When Cu2GaAl2(10-10) surface (P-3m1) is calculated with r²SCAN, the specific surface energy is 1.0 J/m².
When ZrAu5Al2(0 0 1) surface (P4/mmm) is calculated with r²SCAN, the specific surface energy is 0.9 J/m².
When HO–Si–CH2–Si(NH)–NH2 dimers at −1% strain is calculated with GGA-PBE, the steric and strain contribution to the energy is 1.19 eV per dimer and the ionization potential is 3.71 eV.
We ran GGA-PBE on PdCu4 (P2_13) and found that its formation energy per atom is 0.0 eV atom⁻¹.
We ran r²SCAN on BaRh2GeSi (I4mm) and found that its theoretical VBM–CBM gap is 0.0 eV.
We ran r2SCAN+D4 on NbO2F (Pma2) and found that its magnetization M is 0.0 μB/atom.
When SrPtP (P213) is calculated with r²SCAN, the mean atomic volume is 22 Å3/atom.
We ran DD-r2SCANH with spin-orbit coupling on RbAcTiO4 (P4/nmm) and found that its Eg^dir − Eg (DD-r2SCANH) is 0.04 eV.
When Si: silicon with 1 C and 2 Si added, structure fcaac3 is calculated with r²SCAN, the energy change from the start is -4.83 eV.
When Heusler LiIrGa2 is calculated with GGA-PBE, the theoretical VBM–CBM gap is 0.0 eV. In the lab, LiIrGa2 (Fm-3m) shows a band gap of 0 eV (a metal, no gap).
We ran PBE against the same mixture on Heusler YPd2Bi (compare: mixture) and found that its PBE decomposition energy Ed (compound minus competing-phase mixture) is 74 meV per atom.
We ran r²SCAN on PdAu5Cd (Cm) and found that its mean atomic volume is 17 Å3/atom.
When Cu2Al2SeS3(1 0 0) surface (Pm) (against: TiO2) is calculated with band alignment (HSE06, as a correction to r2SCAN+rVV10), the HSE06 electron barrier height Φe from rutile-phase TiO2 is 1.87 eV, the energy barrier for hole transfer from rutile-phase TiO2 calculated with HSE06 is -2.86 eV and the limiting carrier injection barrier from rutile TiO2 (HSE06) is -2.86 eV.
When the (110) surface of TiP2 (I4/mcm) is calculated with learned potential, on a structure that it relaxed and DFT didn't, the adsorption energy of atomic hydrogen with the structure optimized and evaluated by a machine-learning potential is -0.07 eV, the OH adsorption energy from relaxation with a machine-learned potential is -0.65 eV and the adsorption energy difference E_ads(H) − E_ads(OH) from MLIP relaxations is 0.58 eV.
When Pd2TlPb4Bi (Cc) is calculated with r2SCAN+rVV10, the magnetization M is 0.0 μB/atom.
When NiAs-type magnesium telluride is calculated with the study of doping limits (r2SCAN+rVV10, against HSE06's band edges), the p-type Fermi level limit above Ev is -0.38 eV and the n-type Fermi-level pinning position below the conduction band edge is -0.55 eV.
We ran PET-MAD (on structures that it relaxed, not DFT) on the (012) surface of HfNiP (Pnma) and found that its MLIP activation barrier Ea for NH3 dissociation from the gas phase at MLIP-optimized geometries is 0.00 eV and its ΔE‡(NH3* dissociation, MLIP//MLIP) is 0.64 eV.
When CaScRh2 (Fm-3m) is calculated with r²SCAN, the density is 6.80 g/cc, the ΔE vs. competing phases is 91 meV per atom, the cohesive energy of the solid is 4.89 eV atom⁻¹ and the electronic DOS g(EF) is 0.34 per eV per atom.
We ran GGA-PBE on WPt (Pmma) and found that its mean atomic volume is 16 Å3/atom.
When Th2As2N (Cmcm) is calculated with r²SCAN, the mean atomic volume is 23 Å3/atom.
We ran r²SCAN on SrZnF4 (Cmc21) and found that its theoretical smallest direct gap is 5.43 eV.
When InSe: monolayer InSe with 3 O and 1 Se added, structure a10cf1 is calculated with r²SCAN, the energy change from the start is -7.34 eV.
We ran r²SCAN on gold (Fm-3m) and found that its density is 18.65 g/cc, its cohesive energy of the solid is 3.42 eV atom⁻¹ and its electronic DOS g(EF) is 0.27 per eV per atom. In experiments on it, the density is 19.32 g/cm³ (ccp, 293 K) and the cohesive energy is 3.82 eV per atom (298 K).
We ran r²SCAN on BaMo4As3 (P4/mmm) and found that its magnetization M is 0.0 μB/atom.